Computed values

W3Re (Immm, No. 71), uniaxial strain ∥ [001]: +3% by r2SCAN -> lowest q = 0 optical phonon frequency ν_opt (minus sign if imaginary) 93.69 cm⁻¹
AlN (Fm-3m, No. 225), under biaxial strain of +0.8% in the (111) plane by r2SCAN -> mean atomic volume 8 Å^3/atom [observed: unstrained AlN (P63mc): volume = 10.43 Å³/atom (diffraction)]
BiSb3Se4Te2 (R3m, No. 160) by LDA (remark: doubtful: the gap is so narrow that the bands may be inverted) -> hole effective mass (harmonic mean over directions) 0.126 m_e
Sr2CrMoO8 (I-4m2) by PBE (remark: doubtful) -> enthalpy of formation -2.5 eV atom⁻¹
Ti3TaIrCu5 (Amm2), at 8 GPa by LDA -> density of states within about 0.2 eV of the Fermi energy 0.545 states/eV per atom
GaAl3N4 (Pm, No. 6), -3% [100] uniaxial strain, lateral dimensions fixed by PBE0@PBE -> calculated Eg^dir 5.502 eV [observed: Al0.75Ga0.25N (alloy, wurtzite, P63mc): band gap = 5.25 eV (film, 300 K, deep-UV photoluminescence)]
BiVS4 (P2/m, No. 10), uniaxial strain ∥ [010]: +1.5% by PBE+D3(BJ) -> maximum distance from Bi to its first-shell neighbors 2.724 Å, average lateral strain -0.310 %
kesterite-type Cu2MgSnS4, under biaxial strain of +2% in the (001) plane by PBE -> mean atomic volume 21 Å^3/atom
InBNAs (R3m, No. 160) by PBE -> density of states within about 0.2 eV of the Fermi energy 0.043 states/eV per atom
AlB5As6 (Amm2, No. 38) by rev-vdW-DF2 -> ρ 3.791 g cm⁻³, average nearest-neighbor distance 1.992 Å, cell length a 7.251 Å, lattice constant b 3.477 Å, lattice constant c 18.44 Å, mean first-shell distance ⟨R⟩ for the As site 1.990 Å
ScSb3Se3Te3, sheet by PBEsol -> E_vac − E_CBM 4.5 eV
Zr (Fm-3m, No. 225) by LAK -> density of states within about 0.2 eV of the Fermi energy 1.474 states/eV per atom, avg. Fermi velocity vF 4.461 10⁵ m/s
w-BN, +1.5% (0001) biaxial strain, out-of-plane dimension fixed by PBE+D3(BJ) -> lowest q = 0 optical phonon frequency ν_opt (minus sign if imaginary) 470.9 cm⁻¹, average electronic part of the relative permittivity 4.631 [observed: unstrained BN (zincblende, F-43m): electronic permittivity = 4.5]
Cu2NiO3 (P4_2/mmc, No. 131) by PBE -> cell length a 2.906 Å, lattice constant c 15.46 Å, ρ 5.946 g cm⁻³, average nearest-neighbor distance 1.929 Å, distance from nickel to the closest atom in its first coordination shell 1.901 Å, maximum distance from Ni to its first-shell neighbors 1.901 Å
matlockite-type YOCl, under biaxial strain of +3% in the (001) plane by PBEsol -> calculated Eg^dir 4.863 eV
WCl6 (Im-3m, No. 229), under biaxial strain of +1% in the (001) plane by r²SCAN+rVV10 -> total energy per atom referenced to zero strain 0.018 meV/atom, average of the two in-plane principal stresses (tension taken as positive) 0.217 GPa
TaVO5 (P2_1/m, No. 11), under biaxial strain of +2.4% in the (001) plane by r2SCAN -> hole effective mass (harmonic mean over directions) 2.312 m_e
CdZnAsI (R3m, No. 160), -3% (0001) biaxial strain, out-of-plane dimension fixed by PBEsol -> total energy per atom referenced to zero strain 21.21 meV/atom, average of the two in-plane principal stresses (tension taken as positive) -3.825 GPa
barium monoferrite (BaFe2S4), +2% [100] uniaxial strain, lateral dimensions fixed by PBE -> average nearest-neighbor distance 2.367 Å, distance from sulfur to the closest atom in its first coordination shell 2.207 Å, maximum distance from S to its first-shell neighbors 2.207 Å
ScNbTe3 (R-3, No. 148) by SCAN (remark: doubtful: it includes the strain energy of another functional's geometry) -> enthalpy of formation -0.8 eV atom⁻¹
WVSeTe3 (P3m1), +2.4% biaxial strain in the (0001) plane by r2SCAN -> magnetic moment per atom 0.2 μB per atom
rock-salt PbSe (Fm-3m) by rev-vdW-DF2 -> calculated Eg^dir 0.341 eV [observed: smallest direct gap = 0.29 eV (rocksalt, 300 K)]
CdZnCl4, 2D sheet by PBEsol+D3(BJ) -> E_vac − E_CBM 3.3 eV
HfSi3O8 (C2/m), on the lattice of GeSi3O8 by PBEsol -> hole effective mass (harmonic mean over directions) 1.445 m_e